DFT results

In the lab, ZrO2 (monoclinic, P21/c) shows a smallest direct gap of 5.3 eV (electron energy loss spectroscopy). We ran LDA on cubic zirconia and found that its calculated smallest valence-to-conduction band gap at the same k-point is 3.638 eV.

We ran WC on orthorhombic Cd3Se2Te [#36] (+2% biaxial strain parallel to (010)) and found that its calculated smallest valence-to-conduction band gap at the same k-point is 0.199 eV.